PBE predicts that Na2LiSb3S6 (P2/m) has an E_form of -0.6 eV atom⁻¹.
PET-OMAD-S (machine-learned potential) predicts that CsCl-type MgLa (-2% biaxial strain in the (001) plane) (remark: without LO-TO splitting) has a maximum zone-center phonon frequency (no LO-TO splitting) of 192 1/cm.
PET-MAD-S 1.6 (machine-learned potential) predicts that NbZr5N6 (C2/m) has a volume of 12 A^3/atom.
PET-OMat-S (machine-learned potential) predicts that the manganese indium boride Mn2InB2 (Cmmm) (+1.8% shear strain between [001] and [100]) has a strain energy of 1.198 meV/atom and a shear stress τ of 2.011 GPa.
LDA gives the Ti-Ni-Cu compound TiNiCu (I4mm) (+1% uniaxial strain along [110]) a density of states within about 0.2 eV of the Fermi energy of 0.480 states/eV per atom, an average electron speed at the Fermi level of 3.529 10⁵ m/s, a strain energy of 1.076 meV/atom and a longitudinal stress in uniaxial tension (+) or compression (−) of 3.010 GPa.
PBEsol predicts that MoVN2 (P4/mmm) (at 20 GPa) has an average electron speed at the Fermi level of 4.747 10⁵ m/s.
PET-OMat-S (machine-learned potential) gives the cadmium chromium oxide Cd2CrO4 (I4/mmm) (remark: without LO-TO splitting) a maximum zone-center phonon frequency (no LO-TO splitting) of 649 1/cm.
GFN1-xTB (tight binding) gives ScGa3N4 (Pm-3m) (+0.5% biaxial strain in the (110) plane) a lowest Γ-point phonon frequency excluding acoustic modes (imaginary reported as negative) of 101.5 1/cm.
PBE gives HfN (P-6m2) a density of states within about 0.2 eV of the Fermi energy of 0.781 states/eV per atom and an average electron speed at the Fermi level of 3.376 10⁵ m/s.
PBEsol predicts that hexagonal diamond tin (P6_3/mmc) has a density of 5.658 g/cm3, an avg. NN distance rNN of 2.825 angstrom, a unit cell dimension a of 4.612 angstrom, a unit cell dimension c of 7.565 angstrom and a ⟨d⟩ from the Sn site to its 4 NNs of 2.828 angstrom. In experiments on Sn (β (white), I41/amd), the density is 7290 kg/m³ (293 K).
SevenNet-l3i5 (machine-learned potential) gives the lithium aluminum manganese selenide LiAlMn4Se8 (F-43m) (remark: not the ground state) a volume of 22 A^3/atom.
HSE03 gives germanium dioxide (C2/m) (on the lattice of TiO2) a theoretical minimum direct band gap of 2.223 eV. Experimentally, unstrained GeO2 (rutile, P42/mnm) has a band gap of 4.68 eV (10 K, optical absorption).
r²SCAN+rVV10 gives the Fe-Co-Ni compound Fe2CoNi (Imm2) a density of states within about 0.2 eV of the Fermi energy of 0.718 states/eV per atom, an average electron speed at the Fermi level of 3.154 10⁵ m/s, a spin polarization near the Fermi level of -63.47 % and a max. atomic spin moment ms of 2.848 μ_B.
PW91 predicts that KGaOSe (Pmm2) (remark: doubtful: it includes the strain energy of another functional's geometry) has an E_form of -1.2 eV atom⁻¹.
EAM (force field) gives the Al-Mo-Co compound AlMoCo6 (P-6m2) (-1.6% biaxial strain in the (11-20) plane) a volume of 12 A^3/atom.
optB88-vdW predicts that fluorite-type tin dioxide has a volume of 12 A^3/atom. As measured, SnO2 (P42/mnm) has a volume of 11.92 Å³/atom (diffraction).
PBE0@PBE predicts that yttrium zirconate (Fd-3m) has a theoretical minimum direct band gap of 5.387 eV.
PET-MAD-S 1.6 (machine-learned potential) gives Ni2AsBi (P-6m2) (+1.5% biaxial strain in the (0001) plane) a volume of 17 A^3/atom.
GLLB-SC predicts that the tungsten molybdenum telluride WMoTe4 (P-6m2) (-1.6% biaxial strain in the (0001) plane) has a theoretical minimum direct band gap of 1.324 eV.
HSE06@PBE gives a sheet of InGaSSe a theoretical minimum direct band gap of 2.124 eV.
PBE predicts that a sheet of platinum zirconium titanium sulfide PtZrTiS6 has a hole eff. mass (directional harmonic avg.) of 0.439 m_e.
MACE-MPA-0 (machine-learned potential) gives the lead indium telluride PbIn4Te7 (P-3m1) (remark: doubtful: it includes the strain energy of another functional's geometry) an E_form of -0.3 eV atom⁻¹.
PBE predicts that the indium gold oxide InAuO (Cmme) has a volume of 22 A^3/atom.
PBEsol gives aluminum sulfide (R-3c) a density of 2.920 g/cm3, an avg. NN distance rNN of 2.371 angstrom, a unit cell dimension a of 6.023 angstrom, a unit cell dimension c of 16.30 angstrom and a ⟨d⟩ from the Al site to its 6 NNs of 2.408 angstrom. As measured, it has a density of 2.36 g/cm³ (γ).
LDA gives BaCaOSe (P4/mmm) a theoretical minimum direct band gap of 1.581 eV.
PBE predicts that Ba2SrZr2SnO9 (P3m1) (-1% biaxial strain in the (0001) plane) has a unit cell dimension a of 5.877 angstrom, a unit cell dimension c of 7.315 angstrom, a density of 6.127 g/cm3, an avg. NN distance rNN of 2.252 angstrom, a shortest Sr–neighbor distance in the first coordination shell of 2.901 angstrom and a first-shell Sr bond distance (max.) of 2.991 angstrom.
rVV10 predicts that ZnO (P4/mmm) (-2.4% biaxial strain in the (001) plane) has a volume of 14 A^3/atom. Experiment gives unstrained ZnO (P63mc) a volume of 11.90 Å³/atom (293 K, diffraction).
PBEsol predicts that GaAlAsSb (R3m) (+1.5% shear strain between [1-100] and [11-20]) (remark: without LO-TO splitting) has a maximum zone-center phonon frequency (no LO-TO splitting) of 325 1/cm.
PET-OMat-S (machine-learned potential) gives half-Heusler TiCoSb (F-43m) a volume of 17 A^3/atom.
r2SCAN predicts that In2PSb (P-4m2) has a volume of 30 A^3/atom.
PBEsol predicts that the palladium mercury phosphide PdHgP4 (Pc) has a hole eff. mass (directional harmonic avg.) of 0.838 m_e.
LDA predicts that MoSTe (R3m) has an E_form of -0.7 eV atom⁻¹.